First-principles data

At the r2SCAN+D3(BJ) level, SPF3 (space group Pnma) shows an electron effective mass of 1.55 mₑ. At the r2SCAN level, rhombohedral AlLaP$_2$O$_6$ (space group R$\bar{3}$m) (at the lattice parameters of LaAlB$_2$O$_6$) (remark: doubtful) shows an electron effective mass of 7.04 mₑ. According to AM05, Co3Al2Se6 (space group R3) has a calculated VBM–CBM gap of 0.0 eV. At the LDA level, monoclinic SnZr$_4$InN$_4$ (space group Cm) (remark: doubtful: it includes the strain energy of another functional's geometry) shows a formation energy of -1.4 eV per atom. At the PET-OMat-S (machine-learned potential) level, TiO (space group P-62m) (+0.75% biaxial strain in the (0001) plane) shows a cell volume per atom of 11 Å3/atom. As measured, unstrained TiO (Fm-3m) has a volume of 9.89 Å³/atom (diffraction). At the LDA level, cubic Kr (space group Fm$\bar{3}$m) (+2% isotropic strain within the (111) plane) shows a harmonic mean of the directional hole effective masses of 2.692 mₑ. According to PBEsol, triclinic WZn$_2$MnO$_6$ (space group P1) (moments aligned ↑↑↓) has a largest single-site spin moment (m$_{max}$) of 4.240 μ_B and a relative total energy (ferromagnetic start = 0) of -23.96 meV per Mn atom. At the r2SCAN-L level, monoclinic TaSn$_2$VTe$_7$Se (space group Pm) (under an applied pressure of 4 GPa) shows an optical reflectance for 589 nm light of 46.53 %, an optical constant n at 589 nm of 2.897, an optical extinction coefficient at a wavelength of 589 nm of 2.547, an optical constant n at 193 nm of 1.275 and an optical extinction coefficient at a wavelength of 193 nm of 2.182. According to WC, Nb3Cr2 (space group P4/mmm) (remark: doubtful: it includes the strain energy of another functional's geometry) has a formation energy of 0.1 eV per atom. At the PET-OMat-S (machine-learned potential) level, trigonal BiAlKH (space group P3m1) (remark: without LO-TO splitting) shows a highest phonon wavenumber at q = 0 (without LO–TO splitting) of 1530 cm^-1. According to r2SCAN, ScNi (space group Pm-3m) has a calculated VBM–CBM gap of 0.0 eV. According to PET-OMat-S (machine-learned potential), tetragonal Al$_2$NiIr$_2$MnTi$_2$ (space group P$\bar{4}$m2) has a C$_{44}$ of 111.6 GPa, a ν$_H$ of 0.309, a longitudinal wave velocity of the polycrystalline aggregate of 5.651 km/s, a v$_t$ (polycrystal) of 2.973 km/s and a θ$_D$^el of 414.8 K. According to LDA, AlB2-type MgB2 (space group P6/mmm) has a lowest zone-center optical phonon frequency (negative if imaginary) of 357.9 cm^-1. At the PBEsol level, rhombohedral MgBa$_2$N$_6$Si$_6$O$_6$ (space group R$\bar{3}$) shows a formation energy of -1.9 eV per atom. At the MACE-MPA-0 (machine-learned potential) level, Mn2Fe3In3 (space group Pmmm) shows a lowest zone-center optical phonon frequency (negative if imaginary) of 84.62 cm^-1. At the PBEsol level, tetragonal WCu$_5$Si$_4$ (space group P4/mmm) shows a lowest zone-center optical phonon frequency (negative if imaginary) of 52.67 cm^-1. According to r2SCAN, tetragonal Co$_5$Mn$_4$ (space group I4/mmm) has a formation energy of -0.1 eV per atom. At the PET-OMat-S (machine-learned potential) level, hexagonal Hf$_6$P$_2$As (space group P$\bar{6}$2m) shows a C$_{44}$ of 82.30 GPa, a ν$_H$ of 0.304, a longitudinal wave velocity of the polycrystalline aggregate of 4.380 km/s, a v$_t$ (polycrystal) of 2.326 km/s and a θ$_D$^el of 292.8 K. According to PET-OMat-S (machine-learned potential), tetragonal In$_4$HgPd (space group P4/mmm) has a cell volume per atom of 26 Å3/atom. According to PBEsol, MgZn2O3 (space group I-4m2) (-1% biaxial strain in the (110) plane) has a lowest zone-center optical phonon frequency (negative if imaginary) of 115.3 cm^-1, a direction-averaged optical dielectric constant of 4.211 and a directionally averaged long-wavelength refractive index of 2.052. At the HSE06 level, tetragonal FeSbO$_4$ (space group I4$_1$md) shows an electron effective mass of 0.41 mₑ. At the PET-OMat-S (machine-learned potential) level, VPt3 (space group Pm-3m) (at 1.5 GPa) shows a cell volume per atom of 15 Å3/atom. Measurements on VPt3 (Pm-3m) at ambient pressure find a volume of 14.59 Å³/atom (diffraction). At the MACE-MPA-0 (machine-learned potential) level, tetragonal AlAg$_2$Ti (space group P4/mmm) shows an arithmetic mean of the Voigt and Reuss shear moduli of 31.05 GPa, a VRH Young's modulus of 84.77 GPa, a C$_{11}$ of 134.2 GPa, a C$_{12}$ of 75.10 GPa, a C$_{13}$ of 102.7 GPa and a C$_{33}$ of 116.5 GPa. According to HSE06, trigonal BiInCsH (space group P3m1) has an optical reflectance for 589 nm light of 25.10 %, an optical constant n at 589 nm of 2.920, an optical extinction coefficient at a wavelength of 589 nm of 0.477, an optical constant n at 193 nm of 1.229 and an optical extinction coefficient at a wavelength of 193 nm of 1.694.